Computed values

| crystal | symmetry | system | experiment | method | remark | result |
|---|---|---|---|---|---|---|
| Li2AgSn | F-43m | at 5 GPa | - | PBEsol+D3(BJ) | - | density of states within about 0.2 eV of the Fermi energy 0.229 states/eV per atom; mean Fermi speed 11.03 10⁵ m/s |
| YScO3 | Pnma | - | - | DFT (PBE) | - | enthalpy of formation -3.56 eV atom⁻¹ |
| GaAlInN3 | P3m1 | - | - | PBE0@PBE | - | theoretical electronic band gap 3.34 eV |
| GaBNP | P-6m2 | at 1 GPa | - | DFT-LDA | - | theoretical electronic band gap 0.74 eV |
| BaPbNb2O6 | P4/mmm | in the BaPbTi2O6 lattice | - | HSE06 hybrid DFT | - | theoretical electronic band gap 0.00 eV |
| VSnSe2S2 | P3m1 | ε_[1-100] = -4.5%, uniaxial | - | DFT-LDA | - | magnetization M 0.16 μ_B/atom |
| elpasolite Cs2LiLaCl6 | Fm-3m | - | - | GW (G₀W₀@PBEsol) | doubtful | theoretical electronic band gap 10.38 eV |
| NiZrF6 | Fm-3m | - | - | PET-OMat-S (machine-learned potential) | without LO-TO splitting | top zone-centre optical mode 656 cm-1 |
| AuAg3 | Cmmm | - | - | DFT-LDA | - | enthalpy of formation -0.04 eV atom⁻¹ |
| BaMn2V2O8 | R-3 | - | - | PBE+U | - | enthalpy of formation -2.55 eV atom⁻¹ |
| wurtzite InSb | - | - | InSb (F-43m): volume 33.85 Å³/atom (diffraction) | DFT (PBE) | - | average volume per atom 36.5 Å³ per atom |
| LuTaO4 | Pc | - | - | r2SCAN meta-GGA | - | enthalpy of formation -3.52 eV atom⁻¹ |